hcp Ag [P63/mmc], +0.5% biaxial strain in the (0001) plane
functional: PBE
near-Fermi-level density of states (DOS, window half-width ≈ 0.2 eV): 0.294 states/eV per atom
mean Fermi velocity ⟨v_F⟩: 13.05 10⁵ m/s
orientationally averaged unscreened plasma frequency: 8.852 eV
bare in-plane plasma frequency ω_p,ab: 8.829 eV
c-axis Drude plasma frequency: 8.899 eV
directionally averaged resistivity–mean free path product: 8.646 10⁻¹⁶ Ω m²
expt.: unstrained Ag (Fm-3m): plasma energy = 9.17 eV (Drude fit to measured dielectric function), plasma energy = 9 eV (approximate, Drude plasma energy); unstrained Ag (phase not stated): plasma energy = 9.01 eV (Drude fit to measurements, epsilon infinity taken as 1)

Ta (tantalum) [Im-3m, #229]
functional: PET-OMAD-S (machine-learned potential)
Hill shear modulus: 25.75 GPa
VRH Young's modulus: 73.69 GPa
single-crystal elastic constant C11: 205.3 GPa
single-crystal elastic constant C12: 163.4 GPa
single-crystal elastic constant C44: 29.54 GPa
polycrystalline Poisson's ratio ν (Hill average): 0.431
expt.: shear modulus = 70 GPa, Young's modulus = 185 GPa (bcc, 293 K), C11 = 261 GPa (cubic, single crystal, 298 K, adiabatic), C12 = 161 GPa (single crystal, 300 K), C44 = 82.6 GPa (single crystal), Poisson's ratio = 0.342 (fiber)

Zn3STe2 [I-4m2, #119]
functional: PET-MAD-S 1.6+D3(BJ) (machine-learned potential)
remark: without LO-TO splitting
highest optical phonon frequency at Γ: 273 cm⁻¹

A15 Mo3Ge [Pm-3n, #223]
functional: PBEsol
mass density: 10.12 g/cc
average nearest-neighbor distance: 2.527 Å
a: 4.908 Å
average distance from the Ge site to its 12 nearest neighbors: 2.744 Å
expt.: density = 9.7 g/cm³ (cubic), a = 4.933 Å (polycrystal)

hexagonal WC [P-6m2]
functional: vdW-DF-C09
mean atomic volume: 10 Å3/atom
expt.: volume = 10.38 Å³/atom (diffraction)

MgPb3S4 [Pm-3m, #221]
functional: LDA
near-Fermi-level density of states (DOS, window half-width ≈ 0.4 eV): 0.035 states/eV per atom

BeZnS2 [P-4m2, #115], -3.6% strain applied along the [100] axis
functional: PET-OMAD-S (machine-learned potential)
average lattice thermal conductivity at 300 K: 32.46 W/mK
κ_L perpendicular to c at 300 K: 36.73 W/mK
lattice thermal conductivity in the c direction at 300 K: 23.93 W/mK
isotropic average of the lattice thermal conductivity tensor at 300 K in the absence of isotopic disorder: 36.23 W/mK

ordered Al0.5In0.5N [Cm, #8]
functional: PET-OMAD-S (machine-learned potential)
polycrystalline longitudinal sound velocity: 6.872 km/s
polycrystalline transverse sound velocity: 3.677 km/s
elastic-constant Debye temperature T_D: 522.5 K